DFT results

## Ba3Bi4Sc2 (C2/m)
HSE06 results
calculated lowest direct bandgap: 0.776 eV

## Al2CaTe4, film with its surfaces parallel to the (100) planes, about 12 Å thick (on the ordered crystal's own axes), with S for the outermost Te
HSE12 results
calculated lowest direct bandgap: 2.991 eV

## F2Mg, film with its surfaces parallel to the (110) planes, about 10 Å thick
GW (G₀W₀@PBEsol) results
remark: doubtful
calculated lowest direct bandgap: 10.80 eV

## CsAgSe4 (P212121)
PBEsol+D3(BJ) results
calculated lowest direct bandgap: 1.194 eV
measured: band gap = 1.63 eV (optical diffuse reflectance)

## ClH2LuO2 (010) (P2_1/m), 3.5 Å film
HSE06 results
calculated lowest direct bandgap: 5.973 eV

## HgGeS, (11-20) film, about 9 Å thick
HSE06 results
calculated lowest direct bandgap: 1.305 eV

## BeCdSe2 (010) (Pmc2_1), 7.0 Å film
HSE12s results
calculated lowest direct bandgap: 2.885 eV

## MgZn3S4 (Cm), (010) surface, 3.8 Å film
HISS results
calculated lowest direct bandgap: 4.779 eV
measured: Zn0.75Mg0.25S (alloy, P63mc): band gap = 3.95 eV (film, 300 K, optical transmission)

## Hf2Pt3S7Se3 (Cm), sheet, 2 layers
HSE06+D3(BJ) results
calculated lowest direct bandgap: 1.463 eV
harmonic mean of the directional hole effective masses: 0.262 m0

## MgS (10-10) (P6_3mc), 10.4 Å film
r2SCAN results
calculated lowest direct bandgap: 0.881 eV

## N2Sc4Se3 (010) (C2/m), 3.7 Å film
LDA results
calculated lowest direct bandgap: 2.504 eV

## Hf3S3Se5Ti (Pm), isolated sheet, 1 layer
HISS results
calculated lowest direct bandgap: 1.371 eV
harmonic mean of the directional hole effective masses: 0.205 m0